Simulation summary

[PBE] γ-LiAlO₂, neutral aluminum self-interstitial, 32-site supercell: total magnetization of the cell = 1 Bohr magnetons, highest spin magnetic moment among all atomic sites = 0.218 Bohr magnetons
[PBE] potassium indium sulfide (KInS₂) (space group I4̄2d): me* = 0.33 m_0
[PBE] niobium iron nickel sulfide (Nb₂FeNiS₂) (space group Pm), substitutional antimony on the niobium site (site 2 of 2), 12.5% Sb doping (remark: doubtful): cell parameter a = 4.922 Å, unit-cell edge length b = 3.606 Å, unit-cell edge length c = 5.118 Å, mean dopant–neighbour distance over the 8 closest atoms = 2.744 Å, relative change in mean atomic volume = 2.145 %
[RPBE] YTaSi2 (space group Pmc21), (010) surface, 5.3 Å film: electronic density of states near the Fermi level (within about 0.2 eV) = 0.873 states/eV per atom
[HSE06@PBE] zincblende GaAs(110) surface (space group F4̄3m), thickness t = 14.2 Å: electron affinity χ = 3.90 eV; vs measured: electron affinity 4.07 eV (single crystal, (110) face, photoelectric threshold minus gap)
[PBE] aluminum nitride (AlN), slab model of the (101̄0) surface, roughly 8 Å in thickness, outermost Al sites occupied by B: computed lowest direct bandgap = 3.317 eV
[PBEsol] Ga4SbAs3 (space group P-43m): theoretical density = 5.382 g/cm³, ⟨dNN⟩ = 2.489 Å, cell parameter a = 5.779 Å, mean separation ⟨d⟩ between arsenic and its 4 closest neighbors = 2.475 Å, mean separation ⟨d⟩ between antimony and its 4 closest neighbors = 2.586 Å
[r2SCAN] Mg4ZnO5 (space group R-3m): computed largest energy gap near the Fermi level = 3.958 eV, computed HOMO-LUMO energy gap ΔEHL = 3.958 eV
[PBE+D2] titanium molybdenum selenide (TiMoSe₄) (space group Pmma), two-dimensional structure, 4-layer-thick film: WF = 5.55 eV
[r2SCAN] cinnabar-type CdTe (remark: doubtful: it includes the strain energy of another functional's geometry): E_form = -0.46 eV/atom; vs measured: CdTe (ZnS type, F-43m): formation enthalpy -24.33 kcal/mol (298 K)
[PBE] Ag-Cu-Sn compound Ag₂CuSn (space group P2₁/m), substitutional lead on the silver site (11-fold site), -1.2% biaxial strain in the (001) plane (indexed on the ordered cell), 6.25% Pb doping: cell parameter a = 4.907 Å, unit-cell edge length b = 4.604 Å, unit-cell edge length c = 6.521 Å, mean dopant–neighbour distance over the 11 closest atoms = 3.101 Å, relative change in mean atomic volume = 3.297 %
[PBE] rubidium thallium telluride (RbTlTe) (space group Pnma), neutral thallium self-interstitial, 24-site supercell, all Δμ = 0 relative to the elemental phases: defect formation enthalpy ΔHf = 1.12 eV
[PET-MAD-S 1.6 (machine-learned potential)] zirconium tantalum carbide (ZrTa₄C₅) (space group R3̄m), neutral zirconium antisite on the tantalum site (site 2 of 2), 40-site supercell, all Δμ = 0 relative to the elemental phases: defect formation enthalpy ΔHf = -0.60 eV
[WC] titanium silicide (TiSi) (space group Cmmm): electronic density of states near the Fermi level (within about 0.4 eV) = 0.624 states/eV per atom
[PBE] Fe-Pt-Pd compound Fe₃PtPd₂ (space group P4/mmm), (110) face, thickness t = 7.7 Å: net magnetic moment μ = 1.70 μ_B/atom
[rev-vdW-DF2] cobalt iridium chloride (CoIrCl₆) (space group C2), two-dimensional structure, 2-layer-thick film: electron affinity χ = 5.52 eV
[Stillinger-Weber (force field)] Cd₄Hg₄TeS₃Se₄ (space group R3m): cell volume per atom = 27.5 A^3/atom
[PBE] AlBN₂(112̄0) surface (space group P3m1), thickness t = 4.3 Å: valence band maximum below the vacuum level = 4.91 eV
[revTPSS] Mg2SnO4 (space group Pbam), (100) surface, 7.8 Å film: valence band maximum below the vacuum level = 6.52 eV
[HSE06+D3(BJ)] beryllium bismuth iodide (Be₂BiI) (space group P3m1), (112̄0) face, thickness t = 10.3 Å (remark: doubtful: the cells may differ in a second way, such as a distortion that only some of them made, so their differences needn't come from the stated change): computed energy gap = 1.74 eV
[PBEsol] hcp Ru (space group P63/mmc), (0001) surface, 8.6 Å film: WF = 5.15 eV; vs measured: work function 5.52 eV (single crystal, (0001) face, photoemission)
[r2SCAN] Li-Ag-Sn compound Li₂AgSn (space group Fm3̄m), neutral silver antisite on the tin site, 32-site supercell, all Δμ = 0 relative to the elemental phases: defect formation enthalpy ΔHf = 0.38 eV
[PET-OMat-S (machine-learned potential)] PdSeS (space group P2₁/c), neutral palladium-site vacancy (site 1 of 2), 24-site supercell, all Δμ = 0 relative to the elemental phases (remark: doubtful: it includes the strain energy of another functional's geometry): defect formation enthalpy ΔHf = 1.38 eV
[r2SCAN+D3(BJ)] LaSbO4 (space group Pbcn): E_form = -2.61 eV/atom
[r2SCAN] Sb₂SeTe₂ (space group P2₁/m): computed energy gap = 0.53 eV; vs measured: Sb2SeTe2 (alloy, R-3m): band gap 0.24 eV (300 K, infrared transmission)
[HSE06+D3(BJ)] cuprite-type Ag₂O(111) surface, thickness t = 8.2 Å: computed lowest direct bandgap = 1.569 eV; vs measured: bulk Ag2O (Pn-3m): band gap 1.2 eV (300 K)
[PBE] orthorhombic NiSi(100) surface (space group Pnma), thickness t = 5.2 Å: ⟨dNN⟩ = 2.280 Å, film thickness measured between the outermost atomic centers = 4.223 Å, minimum nearest-neighbour distance = 2.266 Å
[PBEsol] Sn₂Si₆GeC₇ (space group Imm2) (remark: doubtful: it includes the strain energy of another functional's geometry): excess enthalpy over a mechanical mixture of Amm2 SnSi₃Ge₄ and Amm2 SnSi₃C₄ = 304.3 meV atom⁻¹
[HSE06@PBE] rocksalt NaF(001) surface (space group Fm3̄m), thickness t = 6.8 Å: computed energy gap = 7.80 eV; vs measured: bulk NaF (Fm-3m): band gap 11.0 eV
[PBE] Mg3ZnO4 (space group R-3m), (11-20) surface, 6.0 Å film: valence band maximum below the vacuum level = 4.83 eV
[r2SCAN] 2H-SiC (space group P6₃mc): cell volume per atom = 10.3 A^3/atom; vs measured: volume 10.34 Å³/atom (diffraction)
[PW91] ferroelectric LiNbO₃, neutral niobium antisite on the lithium site, 40-site supercell, all Δμ = 0 relative to the elemental phases (remark: doubtful: it includes the strain energy of another functional's geometry): defect formation enthalpy ΔHf = 2.32 eV